Calculated properties

PbSc<sub>2</sub>S<sub>4</sub> (Pnma, no. 62) (ε<sub>biax</sub> = +2.4% in the (001) plane, all other strains zero) was studied in PBE, where its calculated direct gap E<sub>g</sub>,dir equals 1.660 eV.
W<sub>5</sub>GeSi<sub>9</sub> (Fmm2, no. 42) (uniaxial ε_[010] = -2.4%, ε<sub>⊥</sub> = 0) was studied in PBE, where its energy difference ΔE with respect to the unstrained lattice equals 12.39 meV/atom and its longitudinal stress in uniaxial tension (+) or compression (−) equals -12.14 GPa.
In experiments on NbN (hexagonal epsilon, P63/mmc), the bulk modulus is 373 GPa (ceramic, 300 K, ultrasonic measurements). δ′-NbN (P63/mmc) (started as P63/mmc) was studied in PET-MAD-S 1.6 (machine-learned potential), where its K<sub>0</sub> equals 238 GPa.
MnVTi (Imma, no. 74) was studied in MACE-MPA-0 (machine-learned potential) (remark: without LO-TO splitting), where its highest phonon wavenumber at q = 0 (without LO–TO splitting) equals 245 cm-1.
HgZnSeTe (Pmm2) was studied in HSE06, where its calculated band gap equals 0.68 eV.
Measurements on Fe3Pt (Pm-3m) find an ordered moment of 2.7 μB (ordered fcc, for Fe). L12 Fe3Pt (Pm-3m) was studied in r²SCAN, where its D(E) averaged from about 0.2 eV below to about 0.2 eV above E<sub>F</sub> equals 0.991 states/eV per atom, its average v<sub>F</sub> equals 2.865 10⁵ m/s, its spin polarisation of the electronic states near the Fermi level equals -73.51 % and its maximum local spin moment equals 3.090 μ_B.
ZrHfSr<sub>2</sub>O<sub>6</sub> (C2/m, no. 12) was studied in MS2, where its atomic volume equals 13.7 Å3/atom.
When SnOS (phase not stated) is measured, the density is 5.31 g/cm³ (experimental, not X-ray). Within PBEsol, SnOS (P4/nmm) is found to have a theoretical density of 5.910 g/cm3, a nearest-neighbor distance averaged over all atoms of 2.383 Å, a lattice parameter a of 3.533 Å, a c-axis length of 7.506 Å and a Sn-site bond length averaged over the 4 nearest neighbours of 2.168 Å.
Within PBEsol, Ir<sub>2</sub>FeMoB<sub>2</sub> (Pmn2<sub>1</sub>, no. 31) ((010) plane strained biaxially by -1%) is found to have an atomic volume of 11.2 Å3/atom.
AlGaP<sub>2</sub> (P3m1, no. 156) (uniaxial [11-20] strain of +0.75%) was studied in PBE+D3, where its atomic volume equals 20.9 Å3/atom.
Within LDA, AlGa<sub>5</sub>N<sub>6</sub> (Cm, no. 8) (uniaxial [010] strain of -1.2%) is found to have a m<sub>e</sub>* of 0.19 m₀.
Within PBEsol, ZnHgTe2 (P-4m2) (on the lattice of CdHgTe2) is found to have a nearest-neighbor distance averaged over all atoms of 2.785 Å and a Zn-site bond length averaged over the 4 nearest neighbours of 2.747 Å.
In the lab, PtZrGe (Pnma) shows a volume of 16.91 Å³/atom (295 K, diffraction). Within PBE, PtZrGe (F-43m, no. 216) is found to have an atomic volume of 20.0 Å3/atom.
Within LDA, GaInTe<sub>2</sub> (R3m, no. 160) is found to have a frequency of the lowest Γ-point optical mode (negative values denote imaginary frequencies) of 38.25 cm-1.
Within PBEsol, Sn3GeO8 (I-42m) (at 10 GPa) is found to have a volume strain ε<sub>V</sub> of -4.759 %.
Within HSE06, Ca<sub>4</sub>GeN<sub>4</sub> (P2<sub>1</sub>/c, no. 14) ((010) plane strained biaxially by -3%) is found to have a calculated direct gap E<sub>g</sub>,dir of 2.527 eV.
Within PBE, HfSiO<sub>4</sub> (Cmmm, no. 65) ((001) plane strained biaxially by -2%) is found to have a calculated direct gap E<sub>g</sub>,dir of 1.982 eV.
Within PBEsol, CoNi3Al4 (Im-3m) (-1% biaxial strain in the (001) plane) is found to have a theoretical density of 6.149 g/cm3, a nearest-neighbor distance averaged over all atoms of 2.469 Å, a shortest Ni nearest-neighbour distance of 2.469 Å, a first-shell Ni bond distance (max.) of 2.469 Å and an out-of-plane strain normal to (001) of 1.514 %.
Experimentally, unstrained SnPbO3 (Fd-3m) has a band gap of 2.8 eV (powder, UV-vis diffuse reflectance). Within r2SCAN+rVV10, SnPbO<sub>3</sub> (P4mm, no. 99) (at the lattice parameters of PbTiO<sub>3</sub>) is found to have a calculated band gap of 2.58 eV.
CSi3 (R-3m) was studied in LDA, where its theoretical density equals 2.742 g/cm3, its nearest-neighbor distance averaged over all atoms equals 1.895 Å, its lattice parameter a equals 6.956 Å, its c-axis length equals 8.347 Å and its C-site bond length averaged over the 4 nearest neighbours equals 1.895 Å.
Within r²SCAN, TiHfSi<sub>2</sub>O<sub>8</sub> (Immm, no. 71) is found to have a formation energy of -3.14 eV/atom.
A sheet of InSbSTe<sub>2</sub> was studied in LAK, where its formation energy equals -0.26 eV/atom.
Sn<sub>4</sub>SSe<sub>3</sub> (Pm, no. 6) was studied in rev-vdW-DF2, where its m<sub>e</sub>* equals 0.17 m₀.
Within r²SCAN, Al<sub>3</sub>P<sub>3</sub>N<sub>8</sub> (P-6, no. 174) is found to have a m<sub>e</sub>* of 0.49 m₀.
NbTa<sub>5</sub>N<sub>6</sub> (R3, no. 146) (external pressure of 3 GPa) was studied in PBEsol, where its calculated band gap equals 0.00 eV.
SnHfS<sub>4</sub> (P2<sub>1</sub>/m, no. 11) was studied in GW (G0W0 from PBE), where its calculated band gap equals 0.56 eV.
Within PBEsol, V<sub>3</sub>Nb<sub>3</sub>S<sub>8</sub> (Pm, no. 6) (ε<sub>biax</sub> = +2.4% in the (100) plane, all other strains zero) is found to have a calculated band gap of 0.00 eV.
CsScCl4 (R-3m) was studied in SevenNet-l3i5 (machine-learned potential), where its atomic volume equals 30.9 Å3/atom.
PbSnSi<sub>2</sub>O<sub>8</sub> (Pmmm, no. 47) (at the lattice parameters of SnGeSi<sub>2</sub>O<sub>8</sub>) was studied in LDA, where its hole effective mass m<sub>h</sub>* harmonically averaged over directions equals 1.230 m₀.
AlInN<sub>2</sub> (Pmc2<sub>1</sub>, no. 26) was studied in PBEsol, where its atomic volume equals 12.8 Å3/atom.
Experimentally, Al0.5Ga1.5O3 (alloy, monoclinic beta, C2/m) has a band gap of 5.15 eV (film, XPS energy loss onset). Ga<sub>3</sub>AlO<sub>6</sub> (R3, no. 146) ((10-10) plane strained biaxially by -0.8%) was studied in mBJ, where its calculated direct gap E<sub>g</sub>,dir equals 5.628 eV.
SnTi<sub>2</sub>CaO<sub>6</sub> (P4/mmm, no. 123) was studied in MACE-MPA-0 (machine-learned potential), where its K<sub>0</sub> equals 184 GPa.